DFT results

Formula  Space group  measured  Functional  Volume per atom [Å³/atom]
SnSe2  R-3m  SnSe2 (P-3m1): volume 25.74 Å³/atom (diffraction)  HSE06+D3(BJ)  25
In₂Ga₅AlAs₈  P3m1  -  GFN1-xTB (tight binding)  24